L-Mg<sub>2</sub>NF / r2SCAN / V/N: 11 Å³/atom; vs observed: volume = 11.00 Å³/atom (diffraction)